Computed values

GaInPSb (space group P3m1), -1.2% biaxial strain in the (0001) plane | DFT-PBE | lattice constant a: 4.238 Å | lattice constant c: 7.101 Å | density: 5.071 g/cm³ | mean distance to the nearest neighbour: 2.505 Å | shortest distance from Sb to its first shell of neighbours: 2.637 Å | longest distance from Sb to its first shell of neighbours: 2.864 Å
BaSi (barium monosilicide) (space group Cmcm), at 1.5 GPa | DFT-PBEsol | lowest optical phonon at the zone centre (negative if imaginary): 76.77 cm⁻¹
PtTiS2Se2 (space group C2/m) | PBE+D3(BJ) | energy of formation: -0.76 eV/atom
C15 Al2Sc (space group Fd-3m) | DFT-r2SCAN | density of states within about 0.2 eV of the Fermi level: 0.563 states/eV per atom
SnScGeSbSe5 (space group P3m1), +2% biaxial strain in the (0001) plane, other dimensions held | DFT (LDA) | calculated band gap: 0.65 eV
SiC (space group Pmm2) | DFT (LDA) | volume: 13.0 Å³/atom; vs observed: SiC (24-layer polytype, R3m): volume = 10.37 Å³/atom (diffraction)
NiKPS4 (space group P42/mnm), +3% biaxial strain in the (001) plane | DFT-r2SCAN (remark: doubtful) | hole mass (harmonic mean over directions): 4.494 m_e
BaO6BrCl (space group Cc) | DFT-PBEsol | lattice constant a: 12.10 Å | lattice constant b: 8.070 Å | lattice constant c: 8.403 Å | density: 3.646 g/cm³ | mean distance to the nearest neighbour: 1.715 Å | β of the conventional cell: 129.3 °
NbTaTi2N4 (space group P2/m), at 12 GPa | DFT-PBEsol | density of states within about 0.2 eV of the Fermi level: 0.416 states/eV per atom
TaSbS5 (space group Amm2) | DFT-PBEsol | volume: 26.4 Å³/atom
Se (selenium) (space group P3121) | SCAN (remark: doubtful: it relaxed to a cell whose proportions differ from the given one's by over 8%) | volume: 28.2 Å³/atom; vs observed: volume = 26.10 Å³/atom (diffraction)
WCd2ZnN4 (space group Pc), -0.75% biaxial strain in the (001) plane | DFT-PBEsol | mean electron mass: 0.75 m_e
Ta2LuLaO8 (space group C2), -3.6% biaxial strain in the (100) plane, other dimensions held | DFT-PBEsol | mean electron mass: 1.51 m_e
InS (indium monosulfide) (space group C2/m), +2% biaxial strain in the (010) plane | PBE+D3(BJ) | energy relative to the unstrained cell: 5.237 meV/atom | mean in-plane stress, positive in tension: 1.871 GPa
VWO4 (space group P2/c) | DFT-PBEsol | volume: 10.6 Å³/atom
SnSe2 (tin(IV) selenide), two-dimensional crystal, on the lattice of SnS2 | DFT-PBEsol | mean distance to the nearest neighbour: 2.668 Å | height between the outermost atoms: 3.282 Å | mean distance from the Se site to its 3 nearest neighbours: 2.668 Å
InGaSe2 (space group R3m) | HSE06@PBE (remark: doubtful: the step to a band edge, which was taken from another method's bands, may not hold here) | calculated smallest direct gap: 0.742 eV
PtAg4 (space group Im-3m) | PET-OMat-S (machine-learned potential) | elastic constant C11: 64.26 GPa | elastic constant C12: 69.50 GPa | elastic constant C44: 46.25 GPa
CaSO4 (space group F-43m), +2% uniaxial strain along [111], other dimensions held | DFT-r2SCAN | energy relative to the unstrained cell: 1.913 meV/atom | uniaxial stress, positive in tension: 1.205 GPa
BeMg3S3Se (space group R3m) | RPBE | energy of formation: -1.14 eV/atom
TiHf2NbSi4 (space group Pmmm), -0.8% biaxial strain in the (100) plane | DFT-PBEsol | volume: 15.8 Å³/atom
Mo2W5 (space group Fmmm), +3% biaxial strain in the (001) plane | DFT-PBE | longest distance from Mo to its first shell of neighbours: 2.834 Å | strain normal to the (001) plane: -2.481 %
As3Ga3N4Sb2 (space group P3m1), at 1 GPa | r²SCAN+rVV10 | lattice constant a: 3.134 Å | lattice constant c: 23.63 Å | density: 6.061 g/cm³ | mean distance to the nearest neighbour: 2.161 Å | shortest distance from Sb to its first shell of neighbours: 2.735 Å | longest distance from Sb to its first shell of neighbours: 3.361 Å
AgBSi (space group P63/mmc), at 2.5 GPa | DFT-PBEsol | density of states within about 0.2 eV of the Fermi level: 0.148 states/eV per atom